DFT results

DFT-HSE06 run on PbBiO2Br (space group Cmcm) finished: calculated direct gap E_g^dir = 3.02 eV, calculated E_gap with SO coupling = 2.55 eV [lab value: PbBiO2Br (alloy, I4/mmm): band gap = 2.47 eV (optical absorption edge); PbBiO2Br (anti-ThCr2Si2 type): band gap = 2.47 eV]
DFT-HSE06 run on chalcopyrite CdSiAs₂ finished: calculated direct gap E_g^dir = 1.51 eV [lab value: band gap = 1.55 eV (chalcopyrite, at Γ)]
DFT-HSE06 run on ZrTeCl2 (space group Pnma) finished: calculated direct gap E_g^dir = 1.37 eV
DFT-HSE06 run on BiTaO₄ (space group P2₁) finished: calculated direct gap E_g^dir = 4.05 eV [lab value: BiTaO4 (P-1): band gap = 3.06 eV (powder, UV-vis diffuse reflectance)]
DFT-r2SCAN run on Cu₃(OH)₂F₄ (space group P2₁/c) finished: calculated direct gap E_g^dir = 1.42 eV
DFT-HSE06 run on CaHfTa₂O₈ (space group P2) finished: calculated direct gap E_g^dir = 5.83 eV
r²SCAN+rVV10 run on Mg₄ZnO₄(OH)₂ (space group P-3m1) finished: calculated direct gap E_g^dir = 4.06 eV
PBE0 run on Na(ClO₄)He₄ (space group Amm2) finished: calculated direct gap E_g^dir = 9.22 eV, ρ_calc = 1.18 g/cm3, signed distance to the hull of all other phases (positive above) = 88 meV atom⁻¹
DFT-HSE06 run on tetragonal KHF₂ finished: calculated direct gap E_g^dir = 9.53 eV
DFT-HSE06 run on NaLiS (space group Pnma) finished: calculated direct gap E_g^dir = 4.41 eV
DFT-PBE run on Cs2O (space group Pa-3) finished: calculated direct gap E_g^dir = 1.00 eV [lab value: Cs2O (R-3m): smallest direct gap = 2.2 eV (powder, 4.2 K, optical absorption)]
DFT-r2SCAN run on LiWS₂ (space group F-43m) finished: calculated direct gap E_g^dir = 1.49 eV
DFT-HSE06 run on Rb₂K₄S₃ (space group Amm2) finished: calculated direct gap E_g^dir = 3.08 eV
r²SCAN+U+rVV10 run on TiIBr₂ (space group C2/m) finished: calculated direct gap E_g^dir = 1.45 eV
DFT-r2SCAN run on Cu₂Si₄O₉ (space group C2) finished: calculated direct gap E_g^dir = 2.33 eV
DFT-HSE06 run on Sr₂RhH₅ (space group P4/nmm) finished: calculated direct gap E_g^dir = 1.26 eV